Calculated properties

Within GGA-PBEsol, fluorite-type scandium dihydride is found to have an atomic volume of 8.8 Å3/atom. Experimentally, it has a volume of 9.12 Å³/atom (diffraction).
Within r²SCAN, Li₄ThGeN₄ (P2₁/m, monoclinic) is found to have an atomic volume of 12.0 Å3/atom.
BaLaNiO4 (P4/mmm) was studied in r²SCAN, where its atomic volume equals 14.0 Å3/atom.
Within HSE06+D3, Li₂NbSe₂Br (P6̄m2, hexagonal) is found to have an atomic volume of 17.0 Å3/atom.
Within r2SCAN+rVV10, RbBeF₃ (Pnma, orthorhombic) is found to have an atomic volume of 15.3 Å3/atom.
TaCr2 (P63/mmc) was studied in r²SCAN, where its atomic volume equals 13.7 Å3/atom. Measurements on it find a volume of 14.11 Å³/atom (diffraction).
BaPt (Fm3̄m, cubic) was studied in HSEsol, where its atomic volume equals 31.4 Å3/atom. In experiments on BaPt (P63/mmc), the volume is 30.01 Å³/atom (293 K, diffraction).
MgRh₂H₅ (P4/mmm, tetragonal) was studied in r²SCAN, where its atomic volume equals 8.8 Å3/atom.
Within r2SCAN+rVV10, CsCaBi (P6₃/mmc, hexagonal) is found to have an atomic volume of 46.5 Å3/atom.
Within rev-vdW-DF2, AcCl2F (P63/mmc) is found to have an atomic volume of 25.2 Å3/atom.
La₂Lu₂Hf₃O₁₂ (P1, triclinic) (nonmagnetic calculation) was studied in GGA-PBE, where its atomic volume equals 13.8 Å3/atom.
Ba4Cu2ZnMoO10 (Fmm2) was studied in r²SCAN, where its atomic volume equals 14.8 Å3/atom.
CaAlN (P4/nmm) was studied in r²SCAN, where its atomic volume equals 16.0 Å3/atom.
Within r2SCAN+rVV10, ZrCoBi (F-43m) is found to have an atomic volume of 19.5 Å3/atom.
Ba₂NiMoO₆ (P3̄m1, trigonal) was studied in r2SCAN+U, where its atomic volume equals 14.4 Å3/atom. Experimentally, Ba2NiMoO6 (Fm-3m) has a volume of 13.03 Å³/atom (diffraction).
Within r²SCAN, AgBa₂O₄ (I4/mmm, tetragonal) is found to have an atomic volume of 16.1 Å3/atom.
Within r²SCAN, Nb₂CN (R3m, rhombohedral) is found to have an atomic volume of 11.1 Å3/atom.
BeB₁₁C₃ (Cm, monoclinic) was studied in r²SCAN, where its atomic volume equals 7.5 Å3/atom.
NaBi₂FeS₅ (Cccm, orthorhombic) was studied in r²SCAN, where its atomic volume equals 24.2 Å3/atom.
Within GGA-PBE, NbReSi (P-62m) is found to have an atomic volume of 15.0 Å3/atom.
Within r²SCAN, Cu₄NiO₅ (C2/m, monoclinic) is found to have an atomic volume of 9.9 Å3/atom.
lutetium tantalate (P2₁/c, monoclinic) was studied in r²SCAN, where its atomic volume equals 11.4 Å3/atom. When LuTaO4 (P2/c) is measured, the volume is 11.92 Å³/atom (diffraction).
cobalt oxyhydroxide (Pmn2₁, orthorhombic) (nonmagnetic calculation) was studied in r2SCAN+U, where its atomic volume equals 6.8 Å3/atom. As measured, CoO(OH) (P63/mmc) has a volume of 7.77 Å³/atom (diffraction).
Within r²SCAN, Rb₂NaTaS₄ (Fddd, orthorhombic) is found to have an atomic volume of 32.8 Å3/atom.
Within r²SCAN, SrSeO3 (P213) is found to have an atomic volume of 16.8 Å3/atom. Experimentally, SrSeO3 (P21/m) has a volume of 15.29 Å³/atom (295 K, diffraction).
Within r²SCAN, LaPdAl₂ (Cmcm, orthorhombic) is found to have an atomic volume of 21.5 Å3/atom.
Within r2SCAN+rVV10, Cs₂LiYBi₂ (P4₂/nmc, tetragonal) is found to have an atomic volume of 39.7 Å3/atom.
sodium ditellurite (C2/c, monoclinic) was studied in r2SCAN+rVV10, where its atomic volume equals 14.7 Å3/atom. In experiments on it, the volume is 15.02 Å³/atom (diffraction).
Within r²SCAN, NaMnF₄ (P2/c, monoclinic) is found to have an atomic volume of 12.7 Å3/atom. Experimentally, NaMnF4 (P21/c) has a volume of 12.81 Å³/atom (diffraction).
LiAgCrO₄ (I4̄, tetragonal) was studied in GGA-PBE, where its atomic volume equals 14.9 Å3/atom.
SrO (P63/mmc) was studied in r²SCAN, where its atomic volume equals 16.9 Å3/atom. Measurements on SrO (Fm-3m) find a volume of 14.99 Å³/atom (diffraction).
YNiI (P3̄m1, trigonal) was studied in r2SCAN+rVV10, where its atomic volume equals 26.4 Å3/atom.